At the r2SCAN-L level, Co2Zn2SnSi (space group Amm2) shows a DOS within ~0.2 eV of EF of 0.620 states/eV per atom.

According to r2SCAN+D3(BJ), O (space group P4_2/mnm) (at 8 GPa) has a maximum local spin moment of 0.831 Bohr magnetons and a median energy of optical excitations of 15.12 eV.

At the rVV10 level, Hf2NbS5Te (space group P3m1) shows an incompressibility of 38 GPa.

According to DFT (PBEsol), YPd2Al3 (space group P6/mmm) has an atomic volume of 17.2 Å3/atom.

At the SevenNet-0 (machine-learned potential) level, Sc6Sn2C (space group P-3m1) shows a stiffness matrix element C44 of 13.33 GPa, a VRH Poisson's ratio of 0.388, a longitudinal wave velocity of the polycrystalline aggregate of 4.532 km/s, a polycrystalline shear wave velocity of 1.938 km/s and a Debye characteristic temperature from elastic data of 238.4 K.

According to TM, TiMoCo3Pt3 (space group P-4m2) (on the lattice of TiMoCo3Al3) has a DOS within ~0.2 eV of EF of 0.800 states/eV per atom, a spin polarization around the Fermi energy of -36.64 % and a maximum local spin moment of 1.437 Bohr magnetons.

At the hybrid DFT (HSE06) level, Be2Mg3Se2Te3 (space group R3m) shows a calculated E_gap of 2.25 eV.

According to DFT (PBEsol), LaCr2AlO6 (space group R3) (remark: not the ground state; without LO-TO splitting) has a maximum zone-center phonon frequency (no LO-TO splitting) of 677 cm^-1.

At the PBEsol+DMFT level, Na2NiH4 (space group I4/mmm) shows a largest lasting magnetic moment of any d shell in the paramagnetic regime of 0.071 Bohr magnetons, a largest unscreened (instantaneous) d-shell local moment of 0.969 Bohr magnetons and a quasiparticle mass enhancement of 1.201.

According to r2SCAN+rVV10, Hf2MoWO10 (space group Pm) (+1% biaxial strain in the (001) plane, other dimensions held) has a calculated direct band gap of 1.437 eV.

At the SevenNet-0 (machine-learned potential) level, Mg2Hg3Zn2Se7 (space group R3m) shows a formation enthalpy of -0.63 eV/atom.

At the DFT (r2SCAN) level, cubic double perovskite Ba2UZnO6 (remark: without LO-TO splitting) shows a maximum zone-center phonon frequency (no LO-TO splitting) of 743 cm^-1. As measured, it has a highest zone-centre phonon of 762 cm⁻¹ (powder, Raman).

At the PBEsol+DMFT level, NbMo3S7Se (space group P3m1) shows a largest lasting magnetic moment of any d shell in the paramagnetic regime of 0.212 Bohr magnetons, a largest unscreened (instantaneous) d-shell local moment of 1.742 Bohr magnetons and a quasiparticle mass enhancement of 1.132.

At the DFT (PBEsol) level, Sr2ZrPdO6 (space group P4/mmm) (P4/mmm order with 67% unlike pairs) shows a calculated E_gap of 0.00 eV.

According to rev-vdW-DF2, cinnabar-type HgSe (space group P3221) (at 0.5 GPa) has a me* of 1.34 mₑ. When HgSe (F-43m) at ambient pressure is measured, the electron mass is 0.03 m_e (density-of-states).

According to RS-DDH, InAl4Sb4As (space group I-4) has a calculated direct band gap of 1.561 eV.

According to DFT (r2SCAN), IrC6N6H3 (space group P-31m) has an atomic volume of 13.7 Å3/atom.

At the v2-sregTM level, Hf3SiO (space group Cmcm) (at 6 GPa) shows a DOS within ~0.2 eV of EF of 0.289 states/eV per atom.

At the r2SCAN-L level, CaCuAs (space group I41md) shows a DOS within ~0.2 eV of EF of 0.260 states/eV per atom.

At the DFT (r2SCAN) level, SrSnSe3 (space group Pm-3m) shows an atomic volume of 29.4 Å3/atom.

According to DFT (PBEsol), Mn2Cu9Sb (space group P4/mmm) (at 4.5 GPa) has a DOS within ~0.4 eV of EF of 0.540 states/eV per atom, a spin polarization around the Fermi energy of -45.30 % and a maximum local spin moment of 3.591 Bohr magnetons.

According to DFT (r2SCAN), BaCuO2 (space group Cmmm) (+1.6% uniaxial strain along [010]) has an E_strain of 2.740 meV per atom and a σ (uniaxial, tension positive) of 3.570 GPa.

According to vdW-DF2, ZnTe (space group P6_422) has an incompressibility of 34 GPa. When ZnTe (cubic ZnS type, F-43m) is measured, the bulk modulus is 51 GPa (mean cation polyhedral modulus, equals crystal's by symmetry).

At the SevenNet-0 (machine-learned potential) level, Ge2SeTe (space group Cm) shows an incompressibility of 25 GPa. Experiment gives Ge2SeTe (alloy, R3m) a bulk modulus of 43 GPa (synchrotron powder XRD in a diamond anvil cell).